PBE run on CN2Nb2Ta (P3m1, #156), Pb substitutional on Nb (next to 3 C and 3 N), 1 in 8 finished: cell parameter a = 3.023 angstrom, cell length c = 8.721 angstrom, average of the 6 shortest interatomic distances from the doping site = 2.480 angstrom, relative change in volume per atom = 3.368 %
PBE run on Ti3AlC2 (P63/mmc) finished: mean density of states in a window of roughly ±0.4 eV centred on EF = 0.330 states/eV per atom
PBEsol run on C3Hf4N5Zr4 (P1, #1), neutral Hf vacancy (site 4 of 4), 32-atom cell finished: average outward movement of the atoms coordinating the defect site = 0.112 angstrom, displacement d_max of the most displaced host atom = 0.138 angstrom
PET-OMAD-S (machine-learned potential) run on lithium ruthenium antimonide Li2RuSb2 (Cmcm, #63) finished: cell volume per atom = 20.8 Å3/atom
HSE06@PBE run on SnPbSi3Ge5 (P1) finished: theoretical band-gap energy = 0.72 eV
r2SCAN run on AlInSTe2, I substitutional on Te (6-fold site) in a sheet, 25% I finished: mean density of states in a window of roughly ±0.4 eV centred on EF = 0.247 states/eV per atom
r2SCAN run on Sc2Co (I4/mcm), (101) surface, 10.5 Å film finished: work function Φ = 3.47 eV
PBEsol run on L12 TiPd3 (Pm-3m), neutral Ti-on-Pd antisite, 32-atom cell finished: mean density of states in a window of roughly ±0.4 eV centred on EF = 0.597 states/eV per atom
PET-OMat-S (machine-learned potential) run on B1 AlN finished: cell volume per atom = 8.4 Å3/atom [measured: AlN (P63mc): volume 10.43 Å³/atom (diffraction)]
PW91 run on Ga6S2Se3Te, sheet (remark: doubtful: it includes the strain energy of another functional's geometry) finished: ΔE_mix vs. isostructural 2D Ga2SeS and 2D Ga2SeTe = -10.29 meV per atom
PBEsol run on ordered In0.5Ga0.5S0.5Te0.5 (Pmn21, #31) finished: B0 = 31 GPa
LDA run on 2H-MoTe2 (P63/mmc) finished: electron effective mass = 0.49 m0
PBE run on Ag6InSn intermetallic (Pmm2, #25), Ge substitutional on In, 1 in 4 finished: substitution energy = 0.19 eV
PBEsol+D3 run on C3GeSi3Sn (P3m1, #156), (11-20)-oriented surface, 5.1 Å film (remark: doubtful: it includes the strain energy of another functional's geometry) finished: surface energy per unit area = 1.45 J/m^2
LDA run on titanium oxide TiO2 (P3221, #154), (10-11)-oriented surface, 7.8 Å film finished: CBM depth below vacuum = 4.82 eV [measured: TiO2 (phase not stated): electron affinity 4.2 eV (approximate, solar cell photoanode)]
PBE run on tantalum niobium nitride TaNb5N6 (P-62m, #189), (10-10)-oriented surface, 8.9 Å film finished: work function Φ = 4.06 eV